Calculated properties

* hexagonal Hf₂S (dihafnium sulfide) in P6₃/mmc, hexagonal: r²SCAN+rVV10 crystal density 11.22 g/cc, energy above the convex hull of competing phases -39 meV per atom, atomization energy per atom 6.68 eV per atom, electronic density of states at the Fermi level N(EF) 0.37 per eV per atom; vs lab value: density = 11 g/cm³ (x-ray)
* tetragonal CoY₄LaI₈ in P4/m, tetragonal: r²SCAN+U+rVV10 maximum local moment m_max 1.59 μ_B, μ_0M_s 0.00 T, FM stabilisation energy against the most favourable competing order -99 meV per magnetic atom
* monoclinic AgAsSe₂ in C2/c, monoclinic: r2SCAN meta-GGA atomic volume 23.1 A^3/atom; vs lab value: AgAsSe2 (R-3m): volume = 22.54 Å³/atom (diffraction)
* monoclinic VCrF₄ in C2/m, monoclinic: r2SCAN meta-GGA maximum local moment m_max 3.10 μ_B, μ_0M_s 0.00 T, FM stabilisation energy against the most favourable competing order -3.5 meV per magnetic atom
* orthorhombic PdZr in Cmcm, orthorhombic: r2SCAN meta-GGA crystal density 8.63 g/cc, energy above the convex hull of competing phases -20 meV per atom, atomization energy per atom 5.58 eV per atom, electronic density of states at the Fermi level N(EF) 0.51 per eV per atom
* MgZn(OH)4 in Pm: r²SCAN+D3 net magnetic moment μ 0.00 μB per atom
* K2AuCrF6 in P-3m1: r2SCAN meta-GGA magnetization μ_0M (r2SCAN) 0.20 T
* triclinic Mn₃Lu₂O₆ in P-1, triclinic: r²SCAN+U E_f -2.77 eV per atom
* orthorhombic FeRbF₅ in Immm, orthorhombic: r²SCAN+U net magnetic moment μ 0.00 μB per atom
* HfPtAl in P63mc: r2SCAN meta-GGA crystal density 12.60 g/cc, energy above the convex hull of competing phases 99 meV per atom, atomization energy per atom 6.23 eV per atom, electronic density of states at the Fermi level N(EF) 0.72 per eV per atom
* Tl2TeI2Br4 in I4/m: HSEsol net magnetic moment μ 0.00 μB per atom
* cubic Ni₂NaKF₆ in Fm-3m, cubic: r²SCAN+U maximum local moment m_max 1.73 μ_B, μ_0M_s 0.00 T, FM stabilisation energy against the most favourable competing order -77 meV per magnetic atom
* rhombohedral BaPtF₆ (barium hexafluoridoplatinate(IV)) in R-3, rhombohedral: HSE06 hybrid DFT computed direct band gap 4.95 eV
* Ce2B7C in Pmc21: DFT (PBE) atomic volume 10.1 A^3/atom
* tetragonal TaCr₂O₆ in P4₂/mnm, tetragonal: DFT (PBE) G 111 GPa, Young's modulus E 285 GPa
* cubic CdGd₂S₄ in Fd-3m, cubic: DFT (PBE) E_f -1.67 eV per atom
* Cs2BrCl in R-3m: r2SCAN meta-GGA E_f -2.13 eV per atom
* monoclinic Y₂(CN₂)₃ (yttrium cyanamide) in C2/m, monoclinic: DFT (PBE) net magnetic moment μ 0.00 μB per atom
* orthorhombic FeY₆Sb₂ in Pmm2, orthorhombic: r2SCAN meta-GGA atomic volume 27.6 A^3/atom; vs lab value: FeY6Sb2 (P-62m): volume = 26.85 Å³/atom (diffraction)
* hexagonal Ti₅B₄S₃ in P-6m2, hexagonal: DFT (PBE) G 166 GPa, Young's modulus E 385 GPa
* trigonal Bi₂Sn₄In₃Au₃ in P3m1, trigonal: r2SCAN meta-GGA crystal density 9.51 g/cc, energy above the convex hull of competing phases 48 meV per atom, atomization energy per atom 3.02 eV per atom, electronic density of states at the Fermi level N(EF) 0.42 per eV per atom
* hexagonal RhMn₃Sc₂ in P6₃/mmc, hexagonal: r2SCAN meta-GGA net magnetic moment μ 0.41 μB per atom
* RhZn in Pm-3m: DFT (PBE) E_f -0.37 eV per atom
* monoclinic CuGaS₂ (copper thiogallate) in Cm, monoclinic: r2SCAN meta-GGA net magnetic moment μ 0.00 μB per atom
* rhombohedral ScLa₃O₆ in R-3, rhombohedral: HSE06 hybrid DFT E_f -3.57 eV per atom
* hexagonal GaBaSi in P-6m2, hexagonal: r2SCAN meta-GGA crystal density 4.87 g/cc, energy above the convex hull of competing phases -38 meV per atom, atomization energy per atom 3.74 eV per atom, electronic density of states at the Fermi level N(EF) 0.40 per eV per atom
* monoclinic CoFe₃YB₄ in P2₁/m, monoclinic: r2SCAN meta-GGA G 101 GPa, Young's modulus E 258 GPa
* tetragonal MnMg₂H₇ in P4₂, tetragonal: r2SCAN meta-GGA E_f -0.22 eV per atom
* tetragonal CrNbO₄ (chromium orthoniobate) in I4₁md, tetragonal: r²SCAN+rVV10 atomic volume 10.8 A^3/atom
* triclinic Np₂BrCl₇ in P1, triclinic: HSE06 hybrid DFT computed band gap 2.39 eV
* monoclinic AlLi₃S₃ in C2, monoclinic: r²SCAN+rVV10 crystal density 1.92 g/cc, atomization energy per atom 4.00 eV per atom
* monoclinic VBi₂NaO₆ in P2₁, monoclinic: r2SCAN meta-GGA energy above the convex hull of competing phases -8 meV per atom